Simulation summary

- CrCuP$_{2}$S$_{6}$ in C2/c, no. 15: r2SCAN+rVV10 (remark: the magnetic order is undecided) magnetization M 0.0 μB per atom
- ZrTiS4 in P-3m1: the study of doping limits (r2SCAN+rVV10, against HSE06's band edges) n-type doping limit below the conduction band minimum -0.69 eV, p-type doping limit relative to the valence band maximum 0.92 eV
- Y3Au4Si4 in Immm: DFT (r2SCAN) average volume per atom 20 Å^3/atom
- Al$_{4}$As$_{4}$CdSe in R3m, no. 160: a search for surface states (r2SCAN+rVV10) (remark: may differ on a face or cut of like energy) calculated intrusion of empty surface bands into the bulk gap 0.43 eV, calculated energy by which filled surface states extend into the bandgap 0.00 eV, calculated portion of the bandgap spanned by surface states 0.43 eV
- Cu$_{6}$Ge (copper germanide) in R$\bar{3}$m, no. 166: DFT (r2SCAN) magnetization M 0.0 μB per atom
- Bi$_{15}$Sc$_{16}$MoS$_{48}$ (bismuth scandium molybdenum sulfide) in R3, no. 146: hybrid DFT (HSE06) calculated energy gap 2.3 eV
- Ag$_{2}$O$_{6}$TeZr(11$\bar{2}$3) in R$\bar{3}$, no. 148: DFT (r2SCAN) IP 5.2 eV
- Mg$_{32}$TiRh$_{31}$Si$_{32}$ (magnesium titanium rhodium silicide) in Cm, no. 8: DFT (r2SCAN) crystal density 5.52 g cm⁻³, signed distance to the hull of all other phases (positive above) 16 meV per atom, E$_{coh}$ 4.66 eV per atom, density of states at the Fermi energy 0.37 per eV per atom
- Ta$_{5}$Sb$_{4}$ (tantalum antimonide) in I4/m, no. 87, (110)-oriented surface: DFT (r2SCAN) (remark: on (110), with the saddle 0.02 eV below the gas) activation barrier E$_{a}$ for dissociative adsorption of H$_{2}$(g) calculated with the r2SCAN functional 0 eV
- delta-O$_{3}$W, H interstitial defect ($\mathrm{H_{i}}$): the study of a defect (r2SCAN, against HSE06's band edges) ΔH$_{f}$ of the defect at E$_{F}$ = E$_{VBM}$ + E$_{g}$/2 in its most favorable growth limit -0.93 eV
- HgZn2Te3 in Cc, (010) surface: the study of adsorption in HSE06 (starting from r2SCAN+rVV10's structures) CO adsorption energy (HSE06) -0.16 eV
- C$_{3}$N$_{6}$Sc$_{2}$ in R$\bar{3}$c, no. 167: r2SCANh average volume per atom 13 Å^3/atom
- intermetallic La$_{3}$Ag$_{4}$Al$_{4}$ in Immm, no. 71: DFT (r2SCAN) B$_{0}$ 67 GPa
- GeP$_{4}$SnZn$_{2}$ in I$\bar{4}$, no. 82: HSE06 with spin-orbit coupling where it matters, averaged at 300 K, over all directions average effective mass of holes with the HSE06 hybrid functional 0.51 m_0
- Cd12Zn3GeS16 in I-43m: r2SCANh calculated E$_{gap}$ with SO coupling 1.68 eV, crystal density 4.56 g cm⁻³, signed distance to the hull of all other phases (positive above) 47 meV per atom
- P2-CoNaO$_{2}$(10$\bar{1}$1), no spin: DFT (r2SCAN) (remark: may be polar) surface energy γ 1.6 J/m²
- Nd2CuSnO6 in P21/m: DFT (r2SCAN) modulus of rigidity (G) 65 GPa, E 171 GPa
- Se$_{7}$TeZn$_{8}$ in F$\bar{4}$3m, no. 216: hybrid DFT (HSE06) calculated E$_{gap}$ with SO coupling 1.94 eV
- K$_{3}$O$_{8}$Ta in I$\bar{4}$2m, no. 121: DFT (PBEsol) modulus of rigidity (G) 16 GPa, E 41 GPa
- Sc$_{2}$Zr$_{8}$O$_{19}$ (scandium zirconium oxide) in P$\bar{4}$m2, no. 115: DFT (r2SCAN) modulus of rigidity (G) 84 GPa, E 222 GPa
- MgPt$_{5}$P (magnesium platinum phosphide) in P4/mmm, no. 123, (001)-oriented surface: DFT (r2SCAN) meta-GGA (r2SCAN) adsorption energy for *O 0.126 eV, r2SCAN E$_{ad}$(OOH) 3.10 eV, difference in adsorption energy (O minus OOH) at the r2SCAN level -2.98 eV
- SrRuF6 (strontium ruthenium fluoride) in P-1: DFT (r2SCAN) (remark: the magnetic order is undecided) maximum on-site magnetic moment 1.16 Bohr magnetons, volume magnetization μ$_{0M}$ 0.00 T, E(lowest non-FM order) − E(FM) 0.0 meV per magnetic atom
- Mg$_{4}$TiN$_{4}$ (magnesium titanium nitride) in P$\bar{1}$, no. 2, neutral N monovacancy (VN): DFT (r2SCAN) change in total cell magnetization due to one vacancy 1 Bohr magnetons
- Co$_{20}$Al$_{3}$B$_{6}$ (cobalt aluminum boride) in Fm$\bar{3}$m, no. 225, (111)-oriented surface: RPBE E$_{ad}$ of H using RPBE -0.40 eV, E$_{ad}$ of S using RPBE -1.902 eV, RPBE adsorption energy of H relative to that of S 1.50 eV
- C$_{2}$ILaO$_{6}$ in C2/c, no. 15: r2SCAN+rVV10 modulus of rigidity (G) 24 GPa, E 64 GPa
- chalcopyrite AgGaSe$_{2}$ in I$\bar{4}$2d, no. 122, no spin: r2SCAN+rVV10 average volume per atom 24 Å^3/atom [experiment: AgGaSe2 (I-42d): volume 24.42 Å³/atom (diffraction)]
- CdSc$_{2}$Se$_{4}$ (cadmium scandium selenide) in Fd$\bar{3}$m, no. 227: hybrid DFT (HSE06) calculated direct gap E$_{g}$^dir 1.36 eV, calculated E$_{gap}$ with SO coupling 1.20 eV
- Ca$_{3}$V$_{2}$O$_{8}$ (calcium vanadium oxide) in C2/m, no. 12, (201)-oriented surface: DFT (r2SCAN) cation-site H$_{2}$O adsorption energy -1.00 eV, cation-site NH$_{3}$ adsorption energy -0.93 eV, ΔΔE_ads(H$_{2}$O − NH$_{3}$) at a metal/metalloid ion site -0.06 eV
- Ag$_{2}$SSnTe$_{2}$ in Cc, no. 9: DFT (r2SCAN) crystal density 5.68 g cm⁻³, signed distance to the hull of all other phases (positive above) 26 meV per atom, E$_{coh}$ 2.95 eV per atom
- gamma-FeNaO$_{2}$: hybrid DFT (HSE06) enthalpy of formation -1.8 eV per atom [experiment: FeNaO2 (phase not stated): formation enthalpy -706.1 kJ/mol (298.15 K)]
- AgCdCuGeSe$_{4}$ in I$\bar{4}$, no. 82, neutral Cu monovacancy (VCu), Cu-rich: DFT (r2SCAN) formation enthalpy 0.3 eV
- Cd$_{5}$Se$_{4}$Te in I$\bar{4}$, no. 82: r2SCAN with spin-orbit coupling E$_{inv}$ (r2SCAN, negative for inverted bands) 0.93 eV